{"formula": "C10Br8", "sg": "P21/c, monoclinic", "xc": "PET-MAD-S 1.6+D3(BJ) (machine-learned potential)", "remark": "doubtful: it relaxed to a cell whose proportions differ from the given one's by over 8%", "V/N [Å³ per atom]": 20.9, "measured": "C10Br8 (Pbcn): volume = 20.44 Å³/atom (100 K, diffraction)"}
{"formula": "AlIn2GaN4", "sg": "I4/mmm, tetragonal", "xc": "HSE", "remark": "doubtful", "calculated E_gap [eV]": 0.62}
{"formula": "RuRh2Al3", "sg": "P4/mmm", "xc": "PET-OMat-S (machine-learned potential)", "elastic stiffness c44 [GPa]": 107.7, "Voigt-Reuss-Hill Poisson ratio ν_VRH": 0.258, "polycrystalline longitudinal elastic wave velocity vl [km s⁻¹]": 6.530, "vt (polycrystal) [km s⁻¹]": 3.730, "θD from the mean sound velocity [K]": 518.2}
{"formula": "AlN", "sg": "Fm-3m", "case": "+1.5% uniaxial strain along [001]", "xc": "HSE", "calculated direct band gap [eV]": 7.145, "hole effective mass (harmonic mean over directions) [m0]": 0.577, "strain energy [meV per atom]": 2.003, "uniaxial tensile stress (negative in compression) [GPa]": 5.154, "measured": "AlN (F-43m): smallest direct gap = 5.93 eV (film, spectroscopic ellipsometry)"}
{"formula": "Al6InP7", "sg": "R3m, rhombohedral", "case": "+1% axial strain in the [11-20] direction", "xc": "GGA-PBEsol", "calculated E_gap [eV]": 0.86}
{"formula": "Co3CuAl6", "sg": "P3m1", "xc": "MACE-MPA-0 (machine-learned potential)", "enthalpy of formation [eV/atom]": -0.44}
{"formula": "La6As2SbBi3", "sg": "C2/m, monoclinic", "xc": "GGA-PBEsol", "V/N [Å³ per atom]": 32.6}
{"formula": "CdHgSTe", "sg": "R3m, rhombohedral", "case": "with the lattice vectors of HgZnSTe", "xc": "r²SCAN", "mean density of states in a window of roughly ±0.2 eV centred on EF [states/eV per atom]": 0.039}
{"formula": "selenium", "sg": "C2221, orthorhombic", "case": "-1% axial strain in the [010] direction", "xc": "rev-vdW-DF2", "lattice parameter a [Å]": 5.390, "lattice constant b [Å]": 8.835, "lattice parameter c [Å]": 4.744, "theoretical density [g/cm³]": 4.643, "average distance from each atom to its closest neighbor [Å]": 2.306, "d_min(Se–first shell) [Å]": 2.306, "measured": "unstrained Se (γ): density = 4.82 g/cm³"}
{"formula": "ZnRuLaSr3O8", "sg": "Amm2, orthorhombic", "case": "biaxial ε∥ = -1.6%, (100) plane", "xc": "MACE-MPA-0+D3(BJ) (machine-learned potential)", "strain energy [meV per atom]": 4.596, "direction-averaged in-plane stress σip (positive for tension) [GPa]": -3.397}
{"formula": "lead(II) molybdate", "sg": "I41/amd, tetragonal", "xc": "HSE", "theoretical density [g/cm³]": 5.880, "average distance from each atom to its closest neighbor [Å]": 1.895, "lattice parameter a [Å]": 7.750, "lattice parameter c [Å]": 6.904, "mean distance between the lead site and the 8 closest atoms [Å]": 2.658, "measured": "PbMoO4 (tetragonal 4/m, I41/a): density = 6.95 g/cm³ (single crystal)"}
{"formula": "NiPt2Fe3", "sg": "C2/m, monoclinic", "xc": "HSE12s", "calculated E_gap [eV]": 0.00}
{"formula": "TiNbSe", "sg": "P4/nmm", "xc": "rev-vdW-DF2", "mean density of states in a window of roughly ±0.2 eV centred on EF [states/eV per atom]": 0.644}
{"formula": "Ni3PdCo", "sg": "Imm2, orthorhombic", "case": "+2.4% axial strain in the [001] direction", "xc": "r²SCAN-L", "mean density of states in a window of roughly ±0.2 eV centred on EF [states/eV per atom]": 1.290, "spin polarization ratio near the Fermi energy [%]": -77.06, "highest spin magnetic moment among all atomic sites [μ_B]": 1.855}
{"formula": "C5H9NO3S", "sg": "P1, triclinic", "case": "under 4.5 GPa pressure", "xc": "HSE06+D3(BJ)", "V/N [Å³ per atom]": 7.7, "measured": "C5H9NO3S (P1) at ambient pressure: volume = 9.70 Å³/atom (298 K, diffraction)"}
{"formula": "Ga4Co3Mn", "sg": "P4/mmm, tetragonal", "xc": "GGA-PBEsol", "enthalpy of formation [eV/atom]": -0.28}
{"formula": "LaNaK2F6", "sg": "I4/m, tetragonal", "case": "+1.5% biaxial strain in (001), no Poisson relaxation", "xc": "M05", "calculated direct band gap [eV]": 9.121}
{"formula": "Ti2NbSSe5", "sg": "P3m1, trigonal", "xc": "rev-vdW-DF2", "V/N [Å³ per atom]": 21.0}
{"formula": "CoAg4", "sg": "Ibam, orthorhombic", "case": "-0.75% axial strain in the [100] direction", "xc": "MS1", "mean density of states in a window of roughly ±0.2 eV centred on EF [states/eV per atom]": 0.380, "spin polarization ratio near the Fermi energy [%]": -23.48, "highest spin magnetic moment among all atomic sites [μ_B]": 2.013}
{"formula": "Zn5MgBaP2", "sg": "P4/mmm, tetragonal", "xc": "GGA-PBEsol", "remark": "doubtful", "mean density of states in a window of roughly ±0.2 eV centred on EF [states/eV per atom]": 0.329}
{"formula": "C2H6N10S2", "sg": "P-1, triclinic", "xc": "rVV10", "V/N [Å³ per atom]": 10.6}
{"formula": "BeAg2SnSe4", "sg": "I-42m", "case": "-1% biaxial strain in the (001) plane", "xc": "r²SCAN", "strain component in the direction normal to (001) [%]": 1.112}
{"formula": "tetragonal PbTiO3", "sg": "P4mm", "xc": "HSE", "calculated E_gap [eV]": 3.21}
{"formula": "In2Se5", "sg": "Cc, monoclinic", "case": "-2% axial strain in the [100] direction", "xc": "r²SCAN+D3(BJ)", "longest In bond length in the first coordination shell [Å]": 2.737, "average transverse strain [%]": 0.497}
{"formula": "PbSi6C3Ge4", "sg": "Cm", "xc": "SevenNet-0 (machine-learned potential)", "bulk modulus K [GPa]": 65}
{"formula": "Fe2P2N3Br3", "sg": "P1, triclinic", "xc": "GW (G₀W₀@r²SCAN)", "remark": "doubtful", "calculated direct band gap [eV]": 0.727}
{"formula": "NiRh4Ti3", "sg": "P4/mmm, tetragonal", "xc": "r²SCAN", "V/N [Å³ per atom]": 14.1}
{"formula": "ZrBi3CuNa2S8", "sg": "C2/m, monoclinic", "xc": "PET-OMat-S (machine-learned potential)", "Hill-averaged shear modulus GH [GPa]": 20.39, "VRH-averaged elastic modulus E [GPa]": 51.40, "Voigt-Reuss-Hill Poisson ratio ν_VRH": 0.261, "polycrystalline longitudinal elastic wave velocity vl [km s⁻¹]": 3.554, "vt (polycrystal) [km s⁻¹]": 2.022, "θD from the mean sound velocity [K]": 231.8}
{"formula": "CH7N7O4", "sg": "Pc, monoclinic", "case": "under 1 GPa pressure", "xc": "EV93", "remark": "doubtful", "hole effective mass (harmonic mean over directions) [m0]": 4.920}
{"formula": "MgCu2Au", "sg": "I-4m2, tetragonal", "xc": "PET-MAD-S 1.6 (machine-learned potential)", "remark": "without LO-TO splitting", "top zone-centre optical mode [cm^-1]": 286}
{"formula": "ordered ZnS0.5Se0.5", "sg": "I41/amd, tetragonal", "xc": "TM", "mean density of states in a window of roughly ±0.2 eV centred on EF [states/eV per atom]": 0.249}
{"formula": "Ca2Cu4SiGeS8", "sg": "Amm2, orthorhombic", "xc": "MS1", "effective mass of electrons [m0]": 0.33}